HSEsol gives CdGaAlS4 (space group P3m1) a computed direct band gap of 1.76 eV, a density of 3.71 g/cm³ and an energy relative to competing phases of 101 meV per atom.
r²SCAN+rVV10 gives triclinic KMo$_2$O$_4$ (space group P$\bar{1}$) a computed direct band gap of 0.37 eV.
r²SCAN+rVV10 gives monoclinic AgPbAuO$_2$ (space group C2/c) a computed direct band gap of 1.95 eV.
HSE gives trigonal HfZr$_2$Se$_2$S$_4$ (space group P$\bar{3}$m1) a computed direct band gap of 1.43 eV.
When AgBr (Fm-3m) is measured, the density is 6.47 g/cm³ (single crystal, 293 K). When AgBr (phase not stated) is measured, the smallest direct gap is 4.44 eV (4.2 K, exciton peak plus binding energy, optical absorption). HSE predicts that tetragonal AgBr (space group P4$_2$/mmc) has a computed direct band gap of 2.06 eV, a density of 5.00 g/cm³ and an energy relative to competing phases of 106 meV per atom.
HSE predicts that rhombohedral LiBi$_2$OsO$_6$ (space group R3) has a computed direct band gap of 2.27 eV and a density of 9.13 g/cm³.
HSE predicts that monoclinic AuInSiSe$_4$ (space group C2/c) has a computed direct band gap of 2.19 eV.
As measured, YCuOSe (P4/nmm) has an optical gap of 2.58 eV (polycrystal, bulk). HSE gives tetragonal YCuOSe (space group P4/nmm) a computed direct band gap of 2.43 eV.
HSE gives NaLiAg2I4 (space group P2/m) a computed direct band gap of 1.93 eV.
HSE predicts that hexagonal KLuTe$_2$ (space group P6$_3$/mmc) has a computed direct band gap of 2.98 eV.
HSE gives LiSrGaAs2 (space group I-4m2) a computed direct band gap of 0.96 eV.
r²SCAN+U predicts that tetragonal ordered K$_{0.5}$Na$_{0.5}$MoF$_3$ (space group I4/mmm) has a computed direct band gap of 1.71 eV.
In experiments on GeO2 (rutile, P42/mnm), the band gap is 4.68 eV. HSE gives GeO2 (space group Cmc21) a computed direct band gap of 5.82 eV.
When ZrO2 (monoclinic, P21/c) is measured, the smallest direct gap is 5.3 eV (electron energy loss spectroscopy) and the density is 5.65 g/cm³. HSE gives orthorhombic-I ZrO2 (space group Pbca) a computed direct band gap of 5.56 eV, a density of 6.09 g/cm³ and an energy relative to competing phases of 19 meV per atom.
HSE predicts that monoclinic Hf$_3$Ta$_2$O$_{11}$ (space group P2$_1$/c) has a computed direct band gap of 4.84 eV, a density of 10.73 g/cm³ and an energy relative to competing phases of 25 meV per atom.
GGA-PBE gives monoclinic Be$_2$H$_2$S$_3$O$_{12}$ (space group C2) a computed direct band gap of 6.43 eV.
When Cu2WO4 (P1) is measured, the band gap is 1.97 eV (powder, diffuse reflectance). r²SCAN+rVV10 predicts that Cu2WO4 (space group C2/c) has a computed direct band gap of 1.45 eV.
HSE gives Li2SiN2 (space group I-42d) a computed direct band gap of 5.32 eV.
HSE predicts that rhombohedral Cu$_3$ScSe$_3$ (space group R$\bar{3}$) has a computed direct band gap of 1.84 eV.
HSE gives KLi2Ag3S3 (space group P63/mcm) a computed direct band gap of 1.80 eV.
HSE predicts that orthorhombic K$_2$AuBi (space group Cmcm) has a computed direct band gap of 1.58 eV.
HSE gives tetragonal TlAgCd$_2$S$_4$ (space group I$\bar{4}$) a computed direct band gap of 1.10 eV.
r²SCAN gives rhombohedral LiOsF$_6$ (space group R$\bar{3}$) a computed direct band gap of 2.13 eV.
r²SCAN predicts that breathing pyrochlore CuGaCr$_4$S$_8$ has a computed direct band gap of 0.97 eV.
HSE predicts that RbLi3BeO3 (space group Cmcm) has a computed direct band gap of 5.96 eV.
HSE gives tetragonal ordered Hf$_{0.5}$Ti$_{0.5}$RhSb (space group I$\bar{4}$2d) a computed direct band gap of 1.47 eV.
In experiments on Li2SO4 (α, monoclinic, P21/c), the density is 2.221 g/cm³ (293 K). r²SCANh predicts that tetragonal Li$_2$SO$_4$ (space group I$\bar{4}$2m) has a computed direct band gap of 8.53 eV, a density of 2.49 g/cm³ and an energy relative to competing phases of 88 meV per atom.
HSE predicts that monoclinic K$_2$CuAuCl$_6$ (space group P2$_1$) has a computed direct band gap of 1.51 eV.
When TlSbSe2 (monoclinic, P21) is measured, the band gap is 0.82 eV (single crystal). r²SCAN gives TlSbSe2 (space group C2/m) a computed direct band gap of 1.01 eV.
Experimentally, PbClF (P4/nmm) has an optical gap of 4.59 eV (single crystal, transmission edge), a band gap of 5.2 eV (single crystal, reflection spectroscopy) and a density of 7.05 g/cm³ (matlockite). PBE0 gives matlockite (PbClF) (space group P4/nmm) a computed direct band gap of 5.28 eV, a computed SOC-corrected band gap of 4.89 eV, a density of 7.01 g/cm³ and an energy relative to competing phases of -31 meV per atom.
HSE gives orthorhombic TlAgS (space group Pnma) a computed direct band gap of 1.07 eV.
HSE predicts that orthorhombic RbBa$_2$Nb$_3$O$_{10}$ (space group Amm2) has a computed direct band gap of 2.96 eV.